First-principles data

| compound | space group | case | functional | remark | top optical phonon [cm⁻¹] | experiment |
|---|---|---|---|---|---|---|
| HfCr2N3 | I4/mmm | - | MACE-MPA-0 (machine-learned potential) | without LO-TO splitting | 434 | - |
| Zr4ZnPbC2 | P-6m2 | - | MACE-MPA-0 (machine-learned potential) | without LO-TO splitting | 447 | - |
| TiPtSiP | P4/nmm | - | MACE-MPA-0 (machine-learned potential) | without LO-TO splitting | 285 | - |
| LiAgGa2 | Fm-3m | cell parameters taken from LiPdGa2 | vdW-DF2 | without LO-TO splitting | 257 | - |
| NiZnGa2 | P-3m1 | at 2 GPa | PET-MAD-S 1.6 (machine-learned potential) | without LO-TO splitting | 298 | - |
| rubidium tantalate | Amm2 | cell parameters taken from KTaO3 | PBE | without LO-TO splitting | 507 | - |
| 2H-silicon carbide | - | +2% biaxial strain parallel to (11-20) | MEAM (force field) | without LO-TO splitting | 1186 | unstrained SiC (3-layer polytype, F-43m): highest zone-centre phonon = 795 cm⁻¹ (Raman) |
| SiGeO4 | Pmn21 | - | PBE | without LO-TO splitting | 869 | - |
| bismuth monotelluride | Fm-3m | - | GFN1-xTB (tight binding) | without LO-TO splitting | 159 | BiTe (P-3m1): highest zone-centre phonon = 128 cm⁻¹ (film, Raman at room temperature) |
| Zn6S3Te2Se | P31m | - | PBE | without LO-TO splitting | 284 | - |
| NaInO2 | R-3m | - | LDA | without LO-TO splitting | 549 | - |
| ordered In0.5Ga0.5P | R3m | cell parameters taken from InGaAs2 | PBE | without LO-TO splitting | 284 | unstrained In0.5Ga0.5P (alloy, F-43m): highest zone-centre phonon = 372 cm⁻¹ (infrared transmission) |
| Ga4PAs3 | Pmm2 | - | PBE | without LO-TO splitting | 334 | - |
| ScMnCo | Amm2 | - | MACE-MPA-0 (machine-learned potential) | without LO-TO splitting | 285 | - |
| wurtzite aluminum arsenide | - | +2% biaxial strain parallel to (0001) | GFN1-xTB (tight binding) | without LO-TO splitting | 336 | unstrained AlAs (zinc blende, F-43m): highest zone-centre phonon = 363 cm⁻¹ (Raman) |
| B2 cobalt aluminide | - | - | PBE | without LO-TO splitting | 326 | - |
| SrGaGeH | P3m1 | -2% biaxial strain parallel to (10-10) | PBEsol | without LO-TO splitting | 1114 | - |
| L12 PdCu3 | - | -1% biaxial strain parallel to (001) | PBEsol | without LO-TO splitting | 256 | - |
| LuYSc2O6 | Imm2 | - | PBEsol | without LO-TO splitting | 694 | - |
| SrPbTi2O6 | I-42m | - | SevenNet-0 (machine-learned potential) | without LO-TO splitting | 774 | - |
| ordered Sn0.25Ge0.5Si0.25O2 | Pmmm | - | r2SCAN | without LO-TO splitting | 918 | - |
| Si3Ge2Sn | P3m1 | -0.5% biaxial strain parallel to (0001) | r2SCAN | without LO-TO splitting | 472 | - |
| cubic K3Sb | Fm-3m | - | PET-MAD-S 1.6 (machine-learned potential) | without LO-TO splitting | 119 | - |
| titanium monosilicide | Cmmm | (001) in-plane biaxial strain of +3%, no out-of-plane cell relaxation | PBE | without LO-TO splitting | 322 | - |
| strontium nitride chloride | R-3m | (0001) in-plane biaxial strain of -4.5%, no out-of-plane cell relaxation | PET-MAD-S 1.6 (machine-learned potential) | without LO-TO splitting | 435 | - |
| HfSi7C8 | P3m1 | - | PET-OMat-S (machine-learned potential) | without LO-TO splitting | 886 | - |
| W3S5Se | Cm | +3% biaxial strain in the (001) plane, other dimensions held | PBE+D3(BJ) | without LO-TO splitting | 410 | - |
| titanium(IV) sulfide | P-3m1 | - | GFN1-xTB (tight binding) | doubtful: it relaxed to a cell whose proportions differ from the given one's by over 8%; without LO-TO splitting | 312 | - |
| rock-salt sodium iodide | - | - | PBEsol | doubtful; without LO-TO splitting | 127 | NaI (Fm-3m): highest zone-centre phonon = 115 cm⁻¹ (film, far-infrared transmission) |
| YIn2GaN4 | I4/mmm | - | MACE-MPA-0 (machine-learned potential) | without LO-TO splitting | 523 | - |
| CsCl-type ruthenium monosilicide | - | +1.2% shear, axes [001] and [110] | PET-OMat-S (machine-learned potential) | without LO-TO splitting | 245 | - |
| ordered Ta0.5Nb0.5C | P-6m2 | (0001) in-plane biaxial strain of -2.4%, no out-of-plane cell relaxation | LDA | without LO-TO splitting | 748 | - |